compound; space group; case; experimental value; functional; V/N [Å³/atom]
titania (TiO2); Pna21; +1% [010] uniaxial strain; unstrained TiO2 (P42/mnm): volume = 10.39 Å³/atom (300 K, diffraction); Buckingham (force field); 25.5
antiperovskite Ca3SnO; -; -; volume = 22.59 Å³/atom (diffraction); HSE; 22.5
Ag2Au2SnPbO4; C2; +1% isotropic strain within the (001) plane; -; PET-MAD-S 1.6 (machine-learned potential); 17.5
Mg3ZnO4; Pm-3m; at 5 GPa; -; HSE; 9.2
B3P2Bi; P3m1; -; -; r²SCAN; 14.4
ordered PtSe0.75S0.25; I-42m; -; -; SG4; 20.4
CaTiN2; P4/nmm; -; CaTiN2 (Pmmn): volume = 13.41 Å³/atom (293 K, diffraction); GGA-PBEsol; 13.2
Ca4PBr5; C2/m; -; -; DFT-LDA; 28.3